Task: estimate the r2SCAN result for monoclinic Cu₁₀Zn₄FeGe₅S₂₀ (space group C2, monoclinic).
Answer: V/N 18.5 A^3/atom

Q: What does r2SCAN+rVV10 give for monoclinic RbAgHgCl₄ (space group P2₁/m, monoclinic)?
A: The V/N is 27.7 A^3/atom.

Q: What does r2SCAN give for orthorhombic La₃PtSi₂ (space group Pnma, orthorhombic)?
A: The V/N is 26.9 A^3/atom.

Task: estimate the r2SCAN+rVV10 result for rhombohedral KTbIn₂Cl₆ (space group R3, rhombohedral).
Answer: V/N 30.8 A^3/atom

Task: estimate the r2SCAN result for monoclinic Ni₂Pt₅Cu₂ (space group C2/m, monoclinic).
Answer: V/N 13.6 A^3/atom

Q: What does r2SCAN give for Zr3Mn2Ni (space group P4/mmm)?
A: The V/N is 18.0 A^3/atom.

Task: estimate the r2SCAN+rVV10 result for triclinic C₁₂H₁₈N₈O₆ (space group P-1, triclinic).
Answer: V/N 8.6 A^3/atom
As measured, it has a volume of 9.40 Å³/atom (294 K, diffraction).

Task: estimate the r2SCAN result for tetragonal YGaAl₂ (space group P4/mmm, tetragonal).
Answer: V/N 19.0 A^3/atom

Task: estimate the r2SCAN result for hexagonal BaGeSi (space group P-6m2, hexagonal).
Answer: V/N 26.9 A^3/atom

Task: estimate the r2SCAN result for monoclinic Ti₃Pd₄Zn₂ (space group C2/m, monoclinic).
Answer: V/N 14.9 A^3/atom

Task: estimate the r2SCAN result for tetragonal GaAsO₄ (space group I-4, tetragonal).
Answer: V/N 16.2 A^3/atom
In the lab, GaAsO4 (P3121) shows a volume of 13.61 Å³/atom (173 K, diffraction).

Q: What does r2SCAN give for monoclinic Cs₂RuF₈ (space group C2/m, monoclinic)?
A: The V/N is 22.0 A^3/atom.

Task: estimate the r2SCAN+rVV10 result for triclinic AgTcCl₄ (space group P-1, triclinic).
Answer: V/N 23.2 A^3/atom

Q: What does r2SCAN give for monoclinic Ag₆ZnGa₂ (space group C2/m, monoclinic)?
A: The V/N is 16.6 A^3/atom.

Q: What does r2SCAN give for orthorhombic CaPd₂P (space group Cmcm, orthorhombic)?
A: The V/N is 17.6 A^3/atom.

Q: What does r2SCAN+rVV10 give for SrPu2S4 (space group Cmcm)?
A: The V/N is 25.7 A^3/atom.

Task: estimate the r2SCAN+rVV10 result for monoclinic Ba₃InBi (space group C2/m, monoclinic).
Answer: V/N 42.0 A^3/atom

Q: What does r2SCAN+rVV10 give for triclinic C₁₀H₂₀N₄O₄S (space group P-1, triclinic)?
A: The V/N is 8.4 A^3/atom.

Q: What does r2SCAN give for NaNiMnSe3 (space group P21/m)?
A: The V/N is 21.1 A^3/atom.

Task: estimate the r2SCAN result for rhombohedral Y₄MgRu₂Ag (space group R-3m, rhombohedral).
Answer: V/N 21.9 A^3/atom

Task: estimate the r2SCAN result for monoclinic Nb₂Te₃ (space group P2₁/m, monoclinic).
Answer: V/N 25.2 A^3/atom

Q: What does r2SCAN give for cubic Ba₆Sr₇Ca₁₆ (space group Fm-3m, cubic)?
A: The V/N is 54.1 A^3/atom.

Q: What does r2SCAN+rVV10 give for hexagonal TlICl₂ (space group P6₃/mmc, hexagonal)?
A: The V/N is 41.9 A^3/atom.

Q: What does r2SCAN give for YPt3Sn (space group I4mm)?
A: The V/N is 20.2 A^3/atom.

Q: What does r2SCAN+rVV10 give for monoclinic C₁₃H₁₅FN₂O₂ (space group C2/c, monoclinic)?
A: The V/N is 8.7 A^3/atom.

Task: estimate the r2SCAN result for Ag6Al (space group R-3).
Answer: V/N 16.9 A^3/atom

Task: estimate the r2SCAN result for rhombohedral SrScIn₄O₈ (space group R3m, rhombohedral).
Answer: V/N 14.5 A^3/atom

Q: What does r2SCAN give for orthorhombic SrFe₅P₃ (space group Cmcm, orthorhombic)?
A: The V/N is 14.5 A^3/atom.

Task: estimate the r2SCAN+rVV10 result for trigonal CsLi₂AcBi₂ (space group P-3m1, trigonal).
Answer: V/N 34.9 A^3/atom

Task: estimate the r2SCAN+rVV10 result for C4H14Cl4CuN2 (space group P21/c).
Answer: V/N 9.9 A^3/atom
In the lab, it shows a volume of 10.38 Å³/atom (295 K, diffraction).

Q: What does r2SCAN+rVV10 give for CsScAmSe5 (space group Cmcm)?
A: The V/N is 28.6 A^3/atom.

Q: What does r2SCAN give for cubic ScCo₄Ru (space group F-43m, cubic)?
A: The V/N is 12.8 A^3/atom.